MACE-MPA-0 (machine-learned potential) gives lithium silver oxide (LiAg3O2) (Pn-3m, cubic) a volume of 15.0 Å^3/atom. In the lab, LiAg3O2 (Ibam) shows a volume of 14.10 Å³/atom (diffraction).
PET-OMAD-S (machine-learned potential) gives Co2PF (R-3m) (at 4 GPa) a volume of 9.8 Å^3/atom.
vdW-DF-cx predicts that Al3NPAs (P3m1) has a volume of 18.0 Å^3/atom.
PBE predicts that fluorite-type PtGa2 has a volume of 18.2 Å^3/atom. Experiment gives PtGa2 (Fm-3m) a volume of 17.21 Å³/atom (diffraction).
r2SCAN gives Zr6CN5 (P2/m, monoclinic) a volume of 12.2 Å^3/atom.
r2SCAN predicts that Ga2HfZrP4F2 (Imm2, orthorhombic) (under an applied pressure of 6 GPa) has a volume of 18.0 Å^3/atom.
MACE-MPA-0 (machine-learned potential) predicts that ZrMoSiN (R3m) has a volume of 14.4 Å^3/atom.
PBEsol gives ordered Sn0.5Si0.5O2 (Cc, monoclinic) a volume of 16.6 Å^3/atom.
PBEsol predicts that intermetallic LuMnHg2 (P4/mmm, tetragonal) ((100) in-plane biaxial strain of -1%) has a volume of 19.9 Å^3/atom.
PET-MAD-S 1.6 (machine-learned potential) predicts that BaSrHfSnO6 (P42/mmc, tetragonal) has a volume of 14.0 Å^3/atom.
PBEsol predicts that Sc6GaC2Bi (P4/mmm) has a volume of 17.9 Å^3/atom.
PBE+D3(BJ) predicts that AuHO (Aem2) has a volume of 12.7 Å^3/atom.
r2SCAN gives niobium phosphide (NbP) (F-43m, cubic) a volume of 21.5 Å^3/atom.
PBE+D3(BJ) gives SiS2 (P63/mmc) a volume of 17.4 Å^3/atom. When SiS2 (I-42d) is measured, the volume is 21.34 Å³/atom (diffraction).
PET-OMAD-S (machine-learned potential) gives vanadium tungsten niobium carbide (V2WNb2C5) (R-3m, rhombohedral) ((0001) in-plane biaxial strain of +2%) a volume of 10.2 Å^3/atom.
PBE+U gives SrGd2Rh8B6 (Fmmm) a volume of 13.8 Å^3/atom.
PET-MAD-S 1.6 (machine-learned potential) gives magnesium cadmium zinc sulfide (Mg2CdZnS4) (I-42m, tetragonal) ((001) in-plane biaxial strain of -2.4%) a volume of 22.1 Å^3/atom.
LDA predicts that potassium nickel fluoride (K2NiF4) (I4/mmm, tetragonal) has a volume of 13.7 Å^3/atom. In the lab, it shows a volume of 15.06 Å³/atom (diffraction).
PBE predicts that barium hafnium titanium oxide (Ba3HfTi2O9) (P4mm, tetragonal) has a volume of 13.8 Å^3/atom.
PET-OMat-S+D3(BJ) (machine-learned potential) predicts that zirconium selenide (ZrSe2) (P21/c, monoclinic) has a volume of 22.5 Å^3/atom.
PET-MAD-S 1.6 (machine-learned potential) predicts that fcc Mo has a volume of 16.0 Å^3/atom. Experimentally, Mo (Im-3m) has a volume of 15.59 Å³/atom (diffraction).
PET-OMat-S (machine-learned potential) gives intermetallic Ta2W2Mo3 (C2/m, monoclinic) ((001) in-plane biaxial strain of -1.6%) a volume of 16.3 Å^3/atom.
PBE+D3(BJ) predicts that CsMgF3 (Pm-3m) (-1.5% uniaxial strain along [111]) has a volume of 14.8 Å^3/atom.
PET-OMat-S (machine-learned potential) predicts that InGa5P3As3 (Cm, monoclinic) ((001) in-plane biaxial strain of -2.25%) has a volume of 22.5 Å^3/atom.
PBE+D3(BJ) predicts that niobium tin sulfide (NbSnS4) (P2/m, monoclinic) (under an applied pressure of 4 GPa) has a volume of 19.4 Å^3/atom.
MACE-MPA-0 (machine-learned potential) predicts that TaWCo6 (P-6m2) (+0.75% biaxial strain in the (0001) plane) has a volume of 12.0 Å^3/atom.
PBE+U gives sodium chromium tin oxide (NaCrSn2O6) (C2/c, monoclinic) a volume of 13.1 Å^3/atom.
PBE predicts that ordered In0.25Ga0.75P (R3m, rhombohedral) (-2.4% axial strain in the [1-100] direction) has a volume of 21.9 Å^3/atom.
r2SCAN gives CoNi3GeSi3 (Pm) a volume of 12.1 Å^3/atom.
PET-MAD-S 1.6 (machine-learned potential) gives Ta2NbWRu4 (P4mm) a volume of 15.6 Å^3/atom.
CHGNet 0.3.0 (machine-learned potential) gives rutile VO2 (remark: doubtful: it relaxed to a cell whose proportions differ from the given one's by over 8%) a volume of 10.3 Å^3/atom. Experiment gives it a volume of 9.77 Å³/atom (diffraction).
MEAM (force field) gives intermetallic NiPt (R-3m, rhombohedral) (-1.2% axial strain in the [0001] direction) a volume of 13.1 Å^3/atom.